Computed values

1. antifluorite lithium telluride, (111) facet, 11.3 Å film: r2SCAN+D3(BJ) calculated band gap 3.3 eV
2. CsSbO3 [Pm-3m, No. 221]: LDA calculated band gap 0.0 eV
3. HfZrTi2O8 [Pm]: PBE0 calculated band gap 5.2 eV
4. AlGa3InY3N8 [C222, No. 21]: revTPSS calculated band gap 1.8 eV
5. BiSbS3 [R3m, No. 160], 2D sheet, 1 layer: HSE06@PBE calculated band gap 1.4 eV
6. RuOs3GeSn3 [P1, No. 1]: GGA-PBEsol calculated band gap 0.0 eV
7. cubic potassium antimonide [Fm-3m, No. 225], (110) facet, 17.4 Å film: HSE (remark: doubtful: the cells may differ in a second way, such as a distortion that only some of them made, so their differences needn't come from the stated change) calculated band gap 1.0 eV; vs observed: K3Sb (cubic, Fm-3m): band gap 1.4 eV (p-type photocathode)
8. BN [P-6m2], sheet, 4 layers: HSE06@PBE calculated band gap 5.6 eV; vs observed: BN (P-6m2): optical gap 5.83 eV (film, 1 layer, UV-vis absorption)
9. CuAuSb [Pmm2, No. 25], (010) facet, 14.7 Å film: GGA-PBEsol calculated band gap 0.0 eV
10. BiLi2AsO6 [R3, No. 146]: SCAN calculated band gap 2.1 eV
11. GeHf2O6 [C222, No. 21]: revTPSS calculated band gap 4.8 eV
12. rock-salt calcium sulfide: r²SCAN calculated band gap 2.8 eV; vs observed: band gap 4.4 eV
13. SnGeBr2I2 [P2/m, No. 10], 2D sheet, 1 layer: HSE06@PBE calculated band gap 2.4 eV
14. In2Te5 [I4/m], (100) surface, 12.0 Å film: HSE calculated band gap 1.7 eV
15. SnHfO4 [Cmmm, No. 65]: HSE06@PBE calculated band gap 3.9 eV
16. ThHfSi2O8 [I-4m2, No. 119], (100) facet, 3.4 Å film: HSE calculated band gap 5.2 eV
17. Ni2GeSi, (010) film, about 12 Å thick (on the ordered crystal's own axes), with Ti for the outermost Ge: GGA-PBE calculated band gap 0.0 eV
18. Pb2SeTe [R-3m, No. 166]: HSE calculated band gap 1.1 eV; vs observed: PbSe0.5Te0.5 (alloy, Fm-3m): band gap 0.3 eV (300 K, optical gap)
19. clinosafflorite (cobalt diarsenide), (010) facet, 11.6 Å film: r2SCAN+rVV10 calculated band gap 0.2 eV; vs observed: bulk CoAs2 (P21/c): band gap 0.35 eV (thermal gap, approximate)
20. epsilon-indium monoselenide, 2D sheet, 2 layers: HSE06@PBE calculated band gap 1.7 eV; vs observed: InSe (P-6m2): optical gap 2.84 eV (film, 1 layer, 300 K, photoluminescence)
21. ZnTe [F-43m]: HSE calculated band gap 2.0 eV; vs observed: band gap 2.26 eV (cubic, 300 K)
22. CuInTe2 [I-42d], (110) surface, 8.9 Å film: HSE03 calculated band gap 1.3 eV; vs observed: bulk CuInTe2 (I-42d): band gap 0.95 eV
23. α-molybdenum trichloride [C2/m, No. 12]: HSE06@PBE calculated band gap 1.6 eV
24. calcite-type nickel carbonate: HSE (remark: not the ground state) calculated band gap 4.8 eV